DFT results

ScBrI2 (C2/m, No. 12) by r2SCAN+D3(BJ) -> computed min. direct gap 1.569 eV
ScIn3O6 (R3, No. 146), on the lattice of YIn3O6 by DD-RSH-CAM -> computed min. direct gap 4.424 eV
BaNiO3 (P63mc, No. 186), +1% biaxial strain in the (0001) plane by r2SCANh -> computed min. direct gap 2.796 eV
SiO2 (Ibam, No. 72), -1.2% biaxial strain in the (010) plane by DFT (LDA) -> computed min. direct gap 5.789 eV; vs experiment: unstrained SiO2 (P42/mnm): optical gap 8.75 eV (single crystal, 290 K, optical absorption threshold)
LiYSTe (P3m1) by hybrid DFT (HSE06) -> computed min. direct gap 3.349 eV
MoSTe (Cm, No. 8), +3% uniaxial strain along [010] by HSE06+D3(BJ) -> computed min. direct gap 1.495 eV, energy relative to the unstrained structure 9.603 meV/atom, tension-positive uniaxial stress 4.950 GPa
Mo2W2Se7S (Cm, No. 8), -1% uniaxial strain along [001] by rVV10 -> computed min. direct gap 1.016 eV
YCd2PO6 (R-3) by evGW0@r2SCAN -> computed min. direct gap 3.946 eV
K2H2Se (C2/c), on the lattice of K2H2Te by DD-RSH-CAM -> computed min. direct gap 5.097 eV
PbSb2Te4 (R-3m, No. 166) by sX-LDA -> computed min. direct gap 0.467 eV
antifluorite Mg2Ge by DFT (r2SCAN) -> computed min. direct gap 1.686 eV; vs experiment: smallest direct gap 1.6 eV (fluorite, Γ15 to Γ1 transition, from optical spectra)
SrCaSe6 (P-4, No. 81) by hybrid DFT (HSE06) -> computed min. direct gap 2.083 eV
KCu3O2 (P-3m1), on the lattice of RbCu3O2 by PBE0-1/3 -> computed min. direct gap 4.123 eV
15R-ZnS (R3m, No. 160), +2.4% uniaxial strain along [11-20] by HSE12s -> computed min. direct gap 3.506 eV; vs experiment: unstrained ZnS (zincblende, F-43m): band gap 3.54 eV (300 K, direct)
BaTiAs2O8 (C2/m, No. 12) by hybrid DFT (HSE06) -> computed min. direct gap 4.406 eV
MgHg3SeTe3 (R3m, No. 160), +1.6% biaxial strain in the (0001) plane, other dimensions held by hybrid DFT (HSE06) -> computed min. direct gap 0.191 eV, energy relative to the unstrained structure 5.004 meV/atom, average in-plane normal stress (+ tensile, − compressive) 1.447 GPa
ZnSe (P42/mnm) by r2SCAN+D3(BJ)-ATM -> computed min. direct gap 2.058 eV; vs experiment: ZnSe (F-43m): band gap 2.7 eV (p-type)
Mo3S3Se2Te (Cm, No. 8) by HSE06+D3(BJ) -> computed min. direct gap 1.711 eV, direction-averaged hole mass mh (harmonic mean) 0.770 m_e, shear modulus (VRH average) 49.31 GPa, Hill-averaged Young's modulus 119.3 GPa, isotropic Poisson ratio (VRH) 0.209
RuIn3 (P42/mnm, No. 136), +3.6% shear strain between [001] and [110] by DFT (PBEsol) (remark: doubtful: the gap is so narrow that the bands may be crossed or inverted) -> computed min. direct gap 0.592 eV
KLi2F3 (Immm, No. 71), -0.8% biaxial strain in the (010) plane by GW (G0W0 from HSE06) -> computed min. direct gap 11.88 eV
Cu2CdGeSe3Te (Cm, No. 8) by hybrid DFT (HSE06) -> computed min. direct gap 0.807 eV
BaPtWO6 (P312, No. 149) by hybrid DFT (HSE06) -> computed min. direct gap 3.324 eV
BaO (P63/mmc, No. 194), started as wurtzite by GW (G0W0 from PBEsol) -> computed min. direct gap 3.393 eV; vs experiment: BaO (NaCl type, Fm-3m): smallest direct gap 3.98 eV (single crystal, 2 K, direct gap at X point)
ZnZrF6 (R-3, No. 148) by hybrid DFT (HSE06) -> computed min. direct gap 8.777 eV
InGa2AlAs4 (Pmm2, No. 25), on the lattice of InGa2AlP4 by DD-RSH-CAM -> computed min. direct gap 1.944 eV
HgBe3S2Se2 (Pmm2, No. 25), -0.8% biaxial strain in the (001) plane by DFT (PBEsol) -> computed min. direct gap 1.469 eV
Sn2OFBr (Cmme, No. 67), +1.8% shear strain between [010] and [001] by DFT (PBEsol) -> computed min. direct gap 1.659 eV
BP (P-6m2, No. 187), -3% uniaxial strain along [1-100] by GLLB-SC -> computed min. direct gap 1.283 eV; vs experiment: BP (F-43m): smallest direct gap 4.25 eV (film, photo- and electroreflectance)
Na2TiTeO6 (R3, No. 146) by DFT (r2SCAN) -> computed min. direct gap 3.316 eV
Sr2SeTe (R-3m, No. 166) by hybrid DFT (HSE06) -> computed min. direct gap 3.176 eV
HfO2 (P42/nmc, No. 137), +3% uniaxial strain along [001] by DFT (r2SCAN) -> computed min. direct gap 5.388 eV; vs experiment: unstrained HfO2 (monoclinic, P21/c): smallest direct gap 5.61 eV (powder, 300 K, diffuse reflectance)
half-Heusler TiIrAs (F-43m, No. 216) by DFT (LDA) -> computed min. direct gap 0.979 eV